DFT results

Task: estimate the PBEsol result for sphalerite (zinc(II) sulfide).
Answer: calculated E_g (direct) 2.087 eV
In experiments on ZnS (F-43m), the band gap is 3.6 eV (β, 0 K).

Task: estimate the PBEsol result for Cu4KAs2 [R-3m] (under biaxial strain of +3% in the (0001) plane, other dimensions fixed).
Answer: N(E) within ~0.2 eV of E_F 0.326 states/eV per atom

Q: What does EAM (force field) give for Au [Fm-3m]?
A: The compression modulus is 167 GPa.
When Au (Fm-3m) is measured, the bulk modulus is 173.2 GPa (298 K, isothermal).

Q: What does r2SCAN give for β′-ZnAg ((001) in-plane biaxial strain of -0.75%)?
A: The volume per atom is 15.5 Å³/atom.
Experiment gives unstrained ZnAg (Pm-3m) a volume of 15.72 Å³/atom (diffraction).

Task: estimate the PBE result for GeSi2N4 [Pm] ((001) in-plane biaxial strain of -2%).
Answer: mean biaxial stress (tension positive) -8.691 GPa

Q: What does PBE give for NiCuErSi2 [I-4m2]?
A: The volumetric mass density is 7.456 g/cm³, the average nearest-neighbor distance is 2.488 Å, the unit-cell edge length a is 3.975 Å, the unit-cell edge length c is 9.745 Å and the mean distance d_avg of the 4 nearest atoms from the Cu site is 2.347 Å.

Q: What does PBE+U give for VWGdO6 [P-31c]?
A: The net magnetic moment μ is 1.00 Bohr magnetons per atom.

Task: estimate the LAK result for NbTaSiGe [Pmm2] (at 10 GPa).
Answer: calculated electronic band gap 0.00 eV

Task: estimate the LDA result for In7P2As5 [R3m] (remark: doubtful: it includes the strain energy of another functional's geometry).
Answer: formation enthalpy -0.20 eV per atom

Q: What does LDA+U give for GdNi5 [P6/mmm] (+3% uniaxial strain along [11-20], other dimensions held)?
A: The calculated electronic band gap is 0.00 eV.

Q: What does LAK give for Al2GaInN4 [P3m1]?
A: The average electron effective mass is 0.26 m₀.

Task: estimate the rigid-ion Morse (force field) result for TiSi2O6 [C222] ((100) in-plane biaxial strain of +1.2%).
Answer: strain energy 2.431 meV atom⁻¹ and mean biaxial stress (tension positive) 2.100 GPa

Q: What does r2SCAN give for VYO3 [P63/mmc] (remark: doubtful: it includes the strain energy of another functional's geometry)?
A: The E − E(Pnma) is 124.3 meV atom⁻¹.

Task: estimate the PBE result for Cu2PdAuCe4 [Pmmm].
Answer: formation enthalpy -0.30 eV per atom

Q: What does PBE give for AlGaInN3 [Cm]?
A: The hole effective mass (harmonic mean over directions) is 0.467 m₀.

Task: estimate the PBEsol result for NbN (niobium mononitride) [Fm-3m].
Answer: compression modulus 329 GPa
In experiments on NbN (Fm-3m), the bulk modulus is 292 GPa (single crystal, from measured single-crystal elastic constants).

Task: estimate the PBE0@PBE result for Ir2Se3 (iridium sesquiselenide) [Pbcn] ((001) in-plane biaxial strain of -1.5%).
Answer: calculated E_g (direct) 1.720 eV

Q: What does HSE06@PBE give for RbOH (rubidium hydroxide) [Cmcm]?
A: The calculated electronic band gap is 4.90 eV.

Task: estimate the PBEsol result for MgSnO3 (magnesium metastannate) [R32] (-1.2% uniaxial deformation along [11-20]).
Answer: strain energy 1.135 meV atom⁻¹ and σ_uniaxial (tensile > 0) -2.462 GPa

Task: estimate the PET-OMAD-S (machine-learned potential) result for BaSrTi2O6 (BST 50/50) [Pm] ((100) in-plane biaxial strain of -1.6%).
Answer: strain energy 4.344 meV atom⁻¹ and mean biaxial stress (tension positive) -3.787 GPa

Task: estimate the r2SCAN result for MnFeNi [I4mm] (+2.25% uniaxial strain along [001]) (remark: not the ground state).
Answer: N(E) within ~0.2 eV of E_F 0.582 states/eV per atom, average electron speed at the Fermi level 4.439 10⁵ m/s, degree of spin polarisation around E_F -34.22 % and maximum atom-resolved spin moment 3.257 μB

Q: What does HSE06@PBE give for Rb3Cl2Br [P-6m2] (+2.4% [0001] uniaxial strain, lateral dimensions fixed)?
A: The calculated electronic band gap is 5.23 eV.

Q: What does PET-MAD-S 1.6 (machine-learned potential) give for Sn5C3 [Pmm2]?
A: The volume per atom is 19.6 Å³/atom.

Q: What does PBE give for rock-salt MgS [Fm-3m] (+2% biaxial strain in the (001) plane)?
A: The hole effective mass (harmonic mean over directions) is 0.527 m₀.